Simulation summary

We ran DFT-PBEsol on Sc2TaCo (Imm2) and found that its D(E) averaged from about 0.2 eV below to about 0.2 eV above EF is 0.926 states/eV per atom, its Fermi velocity averaged over the Fermi surface is 2.541 10⁵ m/s, its shear modulus (VRH average) is 56.27 GPa, its Hill-averaged Young's modulus is 143.0 GPa, its Poisson's ratio from the Hill-averaged bulk and shear moduli is 0.271 and its aggregate compressional wave velocity VP is 4.797 km/s.
We ran MS2 on rosiaite (PbSb₂O₆) (at 2.5 GPa) and found that its atomic volume is 14 Å^3/atom. Experimentally, PbSb2O6 (P-31m) at ambient pressure has a volume of 14.54 Å³/atom (diffraction).
We ran hybrid DFT (HSE06) on monoclinic MgMn₃Hg₂Te₆ (C2, no. 5) (on the lattice of MgCd3Hg2Te6) and found that its average nearest-neighbor distance ⟨dNN⟩ is 2.820 Å and its mean bond length between the Mn site and its 4 nearest neighbours is 2.808 Å.
When Ba2AcLaO4I2 (Cm) is calculated with MACE-MPA-0 (machine-learned potential), the atomic volume is 28 Å^3/atom.
We ran PBEsol0 on cubic PbPo (F4̄3m, no. 216) and found that its computed lowest direct bandgap is 1.780 eV.
We ran DFT (r2SCAN) on hexagonal Fe₂Ni₇ (P6̄2m, no. 189) and found that its atomic volume is 11 Å^3/atom.
We ran hybrid DFT (HSE06) on orthorhombic YIn₃AlN₅ (Imm2, no. 44) (on the lattice of ScIn3AlN5) and found that its average nearest-neighbor distance ⟨dNN⟩ is 2.069 Å and its mean bond length between the Y site and its 4 nearest neighbours is 2.193 Å.
We ran hybrid DFT (HSE06) on Sr2Mo2NO5 (P4/mmm) and found that its D(E) averaged from about 0.2 eV below to about 0.2 eV above EF is 0.188 states/eV per atom.
We ran GLLB-SC on monoclinic Sc₂Ga₄AlInO₁₂ (C2, no. 5) (+2% uniaxial strain along [100], other dimensions held) (remark: doubtful: the differences between the cells may be largely numerical noise or rounding) and found that its electron effective mass m* is 0.39 m_0.
We ran LAK on monoclinic Ga₃AlN₂As₂ (Pm, no. 6) and found that its D(E) averaged from about 0.2 eV below to about 0.2 eV above EF is 0.097 states/eV per atom.
We ran WC on cubic YbPt (Pm3̄m, no. 221) (+2.4% biaxial strain in the (111) plane, other dimensions held) and found that its Fermi velocity averaged over the Fermi surface is 0.326 10⁵ m/s.
When orthorhombic NaLi₂AgI₄ (Aem2, no. 39) is calculated with r2SCAN+D3(BJ)-ATM, the harmonic mean of the directional hole effective masses is 1.149 m_0 and the relative energy vs. I4̄2m ordering is -1.522 meV per atom.
We ran DFT (LDA) on trigonal CoCu₄In₃ (P3m1, no. 156) and found that its magnetization M is 0.2 μB per atom.
We ran DFT-PBEsol on cubic Hf₂Co₆C (Fm3̄m, no. 225) (remark: doubtful) and found that its bulk modulus is 237 GPa.
We ran rVV10 on monoclinic C₃H₅AuClN (P2₁/m, no. 11) and found that its lowest ω_opt(Γ) (< 0 if imaginary) is 32.00 1/cm.
We ran PBEsol+DMFT on orthorhombic Cr₃Fe₅ (Cmmm, no. 65) and found that its largest paramagnetic-state d-shell local moment at long times is 0.544 Bohr magnetons, its largest instantaneous d-shell magnetic moment is 2.004 Bohr magnetons and its quasiparticle mass enhancement 1/Z is 1.669.